First-principles data

Crystal & Space group & Theory & Spin contribution to the Gd magnetic moment [μB] & experiment \\
\hline
GdB$_{6}$ & Pm$\bar{3}$m, #221 & r2SCANh & 7.06 & ordered moment = 6.9 μB (for Gd, by neutron diffraction) \\